CGaNbTi (space group P6₃mc, hexagonal); r2SCAN; volume 14.0 Å³/atom
Ba₃O₉SrTa₂ (space group P3̄m1, trigonal); r²SCAN+rVV10; volume 15.3 Å³/atom; vs experiment: Ba3O9SrTa2 (P63/mmc): volume = 16.34 Å³/atom (diffraction)
BiF₆K (space group R3̄, rhombohedral); r2SCAN; volume 15.5 Å³/atom; vs experiment: BiF6K (P-4c2): volume = 17.33 Å³/atom (diffraction)
AsCd₂I (space group I4̄2d, tetragonal); r²SCAN+rVV10; volume 33.3 Å³/atom
NaO₃Te (space group Ima2, orthorhombic); r2SCAN; volume 15.7 Å³/atom
Al₂LaLuO₆ (space group Pmc2₁, orthorhombic); r2SCAN; volume 10.5 Å³/atom
BH₃Li (space group C2/m, monoclinic); r2SCAN; volume 7.2 Å³/atom
B2 LaMg; r2SCAN; volume 31.6 Å³/atom; vs experiment: volume = 31.05 Å³/atom (diffraction)
zinc-blende CdSe; r²SCAN+rVV10; volume 28.4 Å³/atom; vs experiment: CdSe (P63mc): volume = 28.05 Å³/atom (diffraction)
ZnGeSe2 (space group P3m1); r²SCAN+rVV10; volume 23.1 Å³/atom
CIrLa (space group P4/mmm, tetragonal); r²SCAN+rVV10; volume 19.1 Å³/atom
Li2GeSiO5 (space group Cm); r²SCAN+rVV10; volume 13.4 Å³/atom
KBaPdH3 (space group P63/mmc); PBE; volume 18.9 Å³/atom
Au₂Mg (space group Cmcm, orthorhombic); r2SCAN; volume 17.4 Å³/atom
CaIrSn (space group P6̄2m, hexagonal); r2SCAN; volume 21.4 Å³/atom
BiScO2S (space group P3m1); r2SCAN; volume 15.9 Å³/atom
Li2In3 (space group P4/mmm); r2SCAN; volume 20.8 Å³/atom
rutile CrO2 (space group P42/mnm); r²SCAN+U; volume 9.5 Å³/atom; vs experiment: volume = 9.50 Å³/atom (diffraction)
Au₇Cd₆Ta₃ (space group P4/mmm, tetragonal), no spin; r²SCAN+rVV10; volume 18.3 Å³/atom
CdHgZr (space group F4̄3m, cubic); r2SCAN; volume 23.6 Å³/atom
B₅F₄K₄N₅ (space group Pc, monoclinic); r2SCAN; volume 13.9 Å³/atom
Li2Ge (space group Cmcm); r2SCAN; volume 15.2 Å³/atom
Bi₂InPSe₃ (space group P3m1, trigonal); rev-vdW-DF2; volume 26.9 Å³/atom
Ag₂RbS₄V (space group I4̄2m, tetragonal); r²SCAN+rVV10; volume 23.5 Å³/atom